vdW-DF2 run on Pb7SSe5Te (space group No. 160) (remark: doubtful: it includes the strain energy of another functional's geometry) finished: E_f = -0.61 eV per atom
HSE06+D3 run on Pt3NiS8 (space group No. 166), +2.4% biaxial strain in (10-10), no Poisson relaxation finished: average nearest-neighbor distance = 2.313 Å, distance from sulfur to the closest atom in its first coordination shell = 2.269 Å, longest S–X distance (X = first-shell neighbor) = 2.380 Å
LAK run on ZrPtS4 (space group No. 2) finished: calculated energy band gap = 1.56 eV
PET-OMAD-S (machine-learned potential) run on Ba2AgPd3Al4 (space group P-4m2) finished: Voigt–Reuss–Hill shear modulus = 16.87 GPa, polycrystalline Young's modulus (Hill) = 46.89 GPa, C11 = 100.8 GPa, C12 = 46.24 GPa, C13 = 64.25 GPa, C33 = 88.61 GPa
PBEsol run on Pd4Pt4Si3Ge (space group No. 107) finished: calculated energy band gap = 0.00 eV
PBEsol run on FePd2Au (space group No. 123), parallel spin configuration finished: net spin moment = 0.88 μB/atom
PET-OMat-S (machine-learned potential) run on MnCoPd2Ni2 (space group No. 10), uniaxial [010] strain of +0.75% finished: strain energy E_s = 0.337 meV atom⁻¹, longitudinal stress in uniaxial tension (+) or compression (−) = 1.122 GPa
PET-MAD-S 1.6 (machine-learned potential) run on ScPd6Sn2 (space group No. 189) finished: C44 = 42.91 GPa, isotropic Poisson ratio (VRH) = 0.360, longitudinal sound speed in the polycrystalline material = 4.164 km/s, polycrystalline transverse sound velocity = 1.948 km/s, θ_D from elastic constants = 254.4 K
r2SCAN+D3(BJ) run on C5H8F4N2O (space group No. 15), +1.5% (001) biaxial strain finished: V/N = 8.8 Å^3/atom [measured: unstrained C5H8F4N2O (C2/c): volume 9.04 Å³/atom (93 K, diffraction)]
HSE06 run on Ag2IrBr6 (space group No. 225) (remark: doubtful: it includes the strain energy of another functional's geometry) finished: E_f = -0.21 eV per atom
HSE06+D3 run on γ-GaSe (space group No. 160), uniaxial [1-100] strain of +1.6% finished: mean strain normal to the load axis = -0.375 %
PBEsol run on Nb6AlGaC2 (space group No. 38), +3% (010) biaxial strain (remark: doubtful: the average over energy may be far from the value at the Fermi level itself, and can even change the other way) finished: D(E) averaged from about 0.2 eV below to about 0.2 eV above E_F = 0.449 states/eV per atom
LDA run on Ru3PtNiAl5 (space group No. 99) finished: D(E) averaged from about 0.2 eV below to about 0.2 eV above E_F = 0.437 states/eV per atom
PET-OMAD-S (machine-learned potential) run on PdInCl6 (space group No. 2) finished: wavenumber of the lowest-lying optical phonon at the Brillouin zone centre (negative if imaginary) = 63.54 1/cm
LDA run on ScZr2Au3Al3 (space group No. 38), +2% (001) biaxial strain finished: V/N = 18.1 Å^3/atom
HSE06 run on Al3Ga3S6TeSe2 (space group No. 8), +2% (001) biaxial strain finished: calculated minimum vertical band gap = 1.690 eV, orientationally averaged effective hole mass (harmonic average) = 0.822 m₀, strain energy E_s = 4.368 meV atom⁻¹, mean in-plane normal stress in the tension-positive convention = 1.529 GPa